Calculated properties

Calculations on IrSnS4 (P2/m) with r²SCAN+D3(BJ) yield a calculated band-gap energy of 0.00 eV.
Calculations on HgZnSeTe (Pmn21) (+1% uniaxial strain along [100], other dimensions held) with HSE06 yield a calculated band-gap energy of 0.52 eV.
Calculations on Ba3Sr2PbO6 (C2) (on the lattice of Ba3Sr2CaO6) with HSE06 yield a calculated band-gap energy of 3.36 eV.
Calculations on Mo3Cr2 (P4/mmm) (+1.2% uniaxial strain along [001]) with PBEsol yield a calculated band-gap energy of 0.00 eV.
With PBEsol+SOC, we obtain for Zr2PbB (R-3m) (on the lattice of Zr2GaB) a calculated band-gap energy of 0.00 eV.
With PBEsol, we obtain for Cd5BeSe4Te2 (P3m1) (remark: doubtful: the gap is so narrow that the bands may be crossed or inverted) a calculated band-gap energy of 0.05 eV.
With DD-r²SCANH, we obtain for 4H-silicon carbide a calculated band-gap energy of 3.45 eV. As measured, it has a band gap of 3.3 eV (4H, indirect).
With HSE06, we obtain for IrPt5 (C2/m) (at 8 GPa) a calculated band-gap energy of 0.00 eV.
With HSE06+D3(BJ), we obtain for C10H10Fe (P21/c) a calculated band-gap energy of 4.87 eV.
Calculations on MoRu3Ni2 (Amm2) with HISS yield a calculated band-gap energy of 0.00 eV.
Calculations on 1T-hafnium diselenide (-1.5% uniaxial strain along [0001]) with MN12-SX yield a calculated band-gap energy of 1.33 eV. When unstrained HfSe2 (1T octahedral layered, P-3m1) is measured, the band gap is 1.13 eV.
Calculations on ordered In0.5Ga0.5Sb (P-4m2) with HSE06 yield a calculated band-gap energy of 0.00 eV. In experiments on In0.5Ga0.5Sb (alloy, F-43m), the band gap is 0.43 eV.